Crystal  Space group  Method  Remark  Result  experiment
K₂ZnSiTe₄  I4̄2m, tetragonal  hybrid DFT (HSE06)  -  theoretical minimum vertical gap between the valence and conduction bands 1.85 eV  -
nitrosyl iodide  Pnma, orthorhombic  hybrid DFT (HSE06)  -  theoretical minimum vertical gap between the valence and conduction bands 1.99 eV  -
K₃Na₃Lu₈O₁₅  P3m1, trigonal  r²SCANh  -  theoretical minimum vertical gap between the valence and conduction bands 3.76 eV; D_calc 7.43 g/cm^3; formation energy with respect to competing phases 53 meV/atom  -
Ba₂BiO₃I  P2₁, monoclinic  hybrid DFT (HSE06)  -  theoretical minimum vertical gap between the valence and conduction bands 4.82 eV  -
cadmium carbonate  R3m, rhombohedral  hybrid DFT (HSE06)  -  theoretical minimum vertical gap between the valence and conduction bands 3.31 eV  -
lithium zinc germanate  Pc, monoclinic  DFT (r2SCAN)  -  theoretical minimum vertical gap between the valence and conduction bands 3.85 eV  -
La₃ThO₅N  Pm, monoclinic  hybrid DFT (HSE06)  -  theoretical minimum vertical gap between the valence and conduction bands 3.94 eV; D_calc 7.59 g/cm^3  -
AgTaS3  Pmn21  hybrid DFT (HSE06)  -  theoretical minimum vertical gap between the valence and conduction bands 0.59 eV  -
Cr₃O₈  P3̄, trigonal  r²SCAN+U  -  theoretical minimum vertical gap between the valence and conduction bands 0.60 eV  -
Ba₂ClF₃  P4mm, tetragonal  hybrid DFT (HSE06)  -  theoretical minimum vertical gap between the valence and conduction bands 7.29 eV  -
BaZnNpN₃  P2₁/m, monoclinic  DFT (r2SCAN)  -  theoretical minimum vertical gap between the valence and conduction bands 1.00 eV  -
RbNi₂S₃  R3̄m, rhombohedral  hybrid DFT (HSE06)  -  theoretical minimum vertical gap between the valence and conduction bands 1.49 eV  -
rock-salt thallium iodide  -  r²SCAN+rVV10  -  theoretical minimum vertical gap between the valence and conduction bands 2.26 eV  TlI (Cmcm): band gap = 2.8 eV
chalcopyrite-type zinc silicon phosphide  -  r²SCANh  -  theoretical minimum vertical gap between the valence and conduction bands 2.04 eV; D_calc 3.42 g/cm^3  smallest direct gap = 2.96 eV (300 K, electroreflectance), density = 3.39 g/cm³ (X-ray)
Hg3SCl2  P-1  hybrid DFT (HSE06)  -  theoretical minimum vertical gap between the valence and conduction bands 3.00 eV  -
Cs₂Li₂Al₃Cl₁₃  P1, triclinic  hybrid DFT (HSE06)  -  theoretical minimum vertical gap between the valence and conduction bands 6.70 eV  -
BaZnOTe  P3m1  HSEsol  -  theoretical minimum vertical gap between the valence and conduction bands 2.87 eV; D_calc 5.78 g/cm^3; formation energy with respect to competing phases 48 meV/atom  -
hafnium oxysulfide  P3m1, trigonal  hybrid DFT (HSE06)  -  theoretical minimum vertical gap between the valence and conduction bands 3.64 eV  -
Rb₂SnBr₅Cl  Cm, monoclinic  hybrid DFT (HSE06)  -  theoretical minimum vertical gap between the valence and conduction bands 2.46 eV  -
KFe₂S₃  Cmcm, orthorhombic  hybrid DFT (HSE06)  -  theoretical minimum vertical gap between the valence and conduction bands 2.49 eV  -
CaCo₃(P₂O₇)₂  P2₁/c, monoclinic  r²SCAN+U  -  theoretical minimum vertical gap between the valence and conduction bands 3.55 eV  -
KPbF3  R3c  HSE06+D3  -  theoretical minimum vertical gap between the valence and conduction bands 5.71 eV; D_calc 5.30 g/cm^3; formation energy with respect to competing phases 16 meV/atom  -
Be2MnF6  I-42m  DFT (PBE)  -  theoretical minimum vertical gap between the valence and conduction bands 3.57 eV  -
NdSmLu₂O₆  P2₁/m, monoclinic  DFT (PBE)  4f levels left out  theoretical minimum vertical gap between the valence and conduction bands 4.31 eV  -
Tl4TiSe4  P21/c  hybrid DFT (HSE06)  -  theoretical minimum vertical gap between the valence and conduction bands 2.66 eV  -
Ca₂Hf₅O₁₂  P1̄, triclinic  hybrid DFT (HSE06)  -  theoretical minimum vertical gap between the valence and conduction bands 6.20 eV  -
KFeCl4  P21/m  r²SCAN+U+rVV10  -  theoretical minimum vertical gap between the valence and conduction bands 2.69 eV  -
Tl₂CdSnSe₄  Cmcm, orthorhombic  hybrid DFT (HSE06)  -  theoretical minimum vertical gap between the valence and conduction bands 1.13 eV  Tl2CdSnSe4 (I-42m): band gap = 1.39 eV (optical)
CdPdCl₄  P4̄2c, tetragonal  hybrid DFT (HSE06)  -  theoretical minimum vertical gap between the valence and conduction bands 2.55 eV  -
Cu₂MgHfTe₄  Cmm2, orthorhombic  HSEsol  -  theoretical minimum vertical gap between the valence and conduction bands 0.28 eV; D_calc 7.24 g/cm^3; formation energy with respect to competing phases 109 meV/atom  -
CsAgCu₂Te₂  C2/m, monoclinic  r²SCAN+rVV10  -  theoretical minimum vertical gap between the valence and conduction bands 0.59 eV  -
OsCl4  P-31m  DFT (r2SCAN)  -  theoretical minimum vertical gap between the valence and conduction bands 0.37 eV  -